{"formula": "ordered In₀.₂₅Al₀.₇₅Sb₀.₇₅As₀.₂₅", "sg": "P3m1, no. 156", "case": "+1% biaxial strain in the (11-20) plane", "xc": "GGA-PBEsol", "V/N [Å^3/atom]": 29.3}
{"formula": "TiRuFeAl intermetallic", "sg": "F4̄3m, no. 216", "xc": "GGA-PBEsol", "lowest ω_opt(Γ) (< 0 if imaginary) [cm-1]": 213.5}
{"formula": "Fe6Cu3PdNi2", "sg": "P4/mmm", "xc": "GGA-PBEsol", "stiffness matrix element C13 [GPa]": 154.8, "stiffness matrix element C33 [GPa]": 271.1, "stiffness matrix element C44 [GPa]": 126.5, "highest spin moment of any atom [μB]": 2.660, "isotropic Poisson ratio (VRH)": 0.302, "longitudinal acoustic velocity (polycrystalline average) [km/s]": 5.851}
{"formula": "Sr₃MnN₃ (strontium manganese nitride)", "sg": "Cmcm, no. 63", "xc": "r²SCAN", "harmonic mean of the directional hole effective masses [m_0]": 1.063, "highest spin moment of any atom [μB]": 1.861}
{"formula": "Zr₈W intermetallic", "sg": "I4/mmm, no. 139", "case": "+0.5% biaxial strain in the (001) plane", "xc": "r²SCAN", "electronic DOS in a window of about ±0.2 eV centered on the Fermi energy [states/eV per atom]": 1.512, "E_strained − E_unstrained [meV atom⁻¹]": 0.285, "mean biaxial stress (tension positive) [GPa]": 0.484}
{"formula": "NbNi₂ intermetallic", "sg": "Fd3̄m, no. 227", "xc": "revTPSS", "remark": "doubtful: it includes the strain energy of another functional's geometry", "E_form [eV per atom]": -0.19}
{"formula": "Sn₂PtTe₆ (tin platinum telluride)", "sg": "P3̄m1, no. 164", "case": "-3.6% biaxial strain in the (10-10) plane, other dimensions held", "xc": "HSE", "theoretical Eg [eV]": 0.00}
{"formula": "BaDyO6I", "sg": "P312", "xc": "SevenNet-0 (machine-learned potential)", "V/N [Å^3/atom]": 17.3}
{"formula": "Pb3ZnSTe3", "sg": "R3m", "case": "on the lattice of Cd3ZnSTe3", "xc": "HSE", "remark": "doubtful: a control may not isolate what it is meant to, or may not be quite as described", "theoretical Eg [eV]": 0.89}
{"formula": "NbPt₂ intermetallic", "sg": "Fd3̄m, no. 227", "xc": "vdW-DF", "lowest ω_opt(Γ) (< 0 if imaginary) [cm-1]": -72.72}
{"formula": "8H-SiC", "sg": "P6₃mc, no. 186", "case": "-0.8% biaxial strain in the (11-20) plane", "xc": "GFN1-xTB (tight binding)", "V/N [Å^3/atom]": 11.2, "observed": "unstrained SiC (8-layer polytype, P63mc): volume 10.34 Å³/atom (diffraction)"}
{"formula": "PbHg₅S₄Se₂", "sg": "P3m1, no. 156", "xc": "BEEF-vdW", "E_form [eV per atom]": -0.10}